Computed values

When Cu6TaVTe8 (space group #115) is calculated with SCAN, the calculated smallest direct gap is 0.941 eV.

When rubidium hydrogen sulfide (RbHS) (space group #11) (+1.5% biaxial strain in the (010) plane, other dimensions held) is calculated with RS-DDH, the calculated smallest direct gap is 5.788 eV.

We ran GW (G0W0@HSE06) on Ga3Al2AsSb4 (space group #44) (+0.75% uniaxial strain along [010]) and found that its calculated smallest direct gap is 1.169 eV.

We ran DD-r2SCANH+SOC on HfSn2PtS8 (space group #12) (+1.5% biaxial strain in the (100) plane) and found that its calculated smallest direct gap is 1.958 eV.

When Na2La4Ta2S11O (space group P1) (at 1.5 GPa) is calculated with HSE, the calculated smallest direct gap is 2.385 eV.

When GeSi3 (space group #115) (+0.8% uniaxial strain along [100]) is calculated with GGA-PBEsol, the calculated smallest direct gap is 0.426 eV.

When ZrIrSb (space group F-43m) (-1.2% biaxial strain in the (001) plane) is calculated with HSE, the calculated smallest direct gap is 2.526 eV. Measurements on unstrained ZrIrSb (F-43m) find a smallest direct gap of 1.9 eV (powder, diffuse reflectance).

We ran GW (G0W0@r2SCAN) on Y2Ge2O7 (space group C2/m) (+1% biaxial strain in the (001) plane) and found that its calculated smallest direct gap is 6.392 eV.

When GaAlN2 (space group R3m) (+2% biaxial strain in the (0001) plane) is calculated with HSE, the calculated smallest direct gap is 3.799 eV.

When AlIn2N3 (space group #44) is calculated with DD-RSH-CAM, the calculated smallest direct gap is 1.614 eV.

When BaCa2F6 (space group #71) (on the lattice of BaPb2F6) is calculated with DD-r2SCANH, the calculated smallest direct gap is 11.56 eV.

We ran GGA-PBEsol on Ba4BiAs3O10 (space group #1) (remark: doubtful) and found that its calculated smallest direct gap is 2.486 eV.

When ZrSe2I2 (space group #12) (-1% biaxial strain in the (001) plane) is calculated with HSE06+D3(BJ), the calculated smallest direct gap is 1.803 eV, the energy relative to the unstrained cell is 1.470 meV/atom and the mean in-plane stress, positive in tension is -0.790 GPa.

When ZrTi2Pt3Si3 (space group P3m1) (+1% biaxial strain in the (0001) plane) is calculated with PBEsol0, the calculated smallest direct gap is 2.874 eV.

When SnHfSi2O8 (space group #12) (on the lattice of SnGeSi2O8) is calculated with HSE, the calculated smallest direct gap is 5.502 eV.

We ran GGA-PBEsol on YInGa2N4 (space group #82) (-3.6% biaxial strain in the (001) plane, other dimensions held) and found that its calculated smallest direct gap is 1.938 eV.

We ran vdW-DF2 on K2NiF4-type rubidium tetrafluorozincate and found that its calculated smallest direct gap is 5.115 eV.

When NaCuHgGeSSe3 (space group #1) (on the lattice of NaCuHgSnSSe3) is calculated with HSE, the calculated smallest direct gap is 0.874 eV.

When BaO3 (space group #41) (at 2.5 GPa) is calculated with PBE0+SOC, the calculated smallest direct gap is 5.496 eV.

We ran HSE on carbon dioxide (CO2) (space group #72) and found that its calculated smallest direct gap is 8.547 eV.

We ran PBEsol+D3 on sodium hydrogen selenide (NaHSe) (space group #166) and found that its calculated smallest direct gap is 2.522 eV.

When NaLiCuPS4 (space group #82) (+1.6% biaxial strain in the (001) plane, other dimensions held) is calculated with HISS, the calculated smallest direct gap is 3.826 eV.

We ran GW (G0W0@PBEsol) on delafossite CuGaO2 (space group R-3m) (+1% biaxial strain in the (10-10) plane, other dimensions held) and found that its calculated smallest direct gap is 2.922 eV. In the lab, unstrained CuGaO2 (Pna21) shows a band gap of 1.47 eV (powder, diffuse reflectance absorption edge).

When KLiO (space group #216) is calculated with HISS, the calculated smallest direct gap is 4.903 eV.